Experiment gives MoIr3 (P63/mmc) a = 5.487, c = 4.385 Å (diffraction). DFT (r2SCAN) predicts that MoIr3 [P63/mmc] has a lattice constant a of 5.512 Å, a lattice constant c of 4.395 Å, a density of 19.32 g/cm³ and a mean distance to the nearest neighbour of 2.712 Å.
DFT (PBEsol) predicts that Ti3Cu2In3 [P-62m] (under biaxial strain of +0.8% in the (0001) plane) has a lattice constant a of 7.190 Å, a lattice constant c of 3.032 Å, a density of 7.525 g/cm³, a mean distance to the nearest neighbour of 2.701 Å, a shortest distance from Ti to its first shell of neighbours of 2.653 Å and a longest distance from Ti to its first shell of neighbours of 3.032 Å.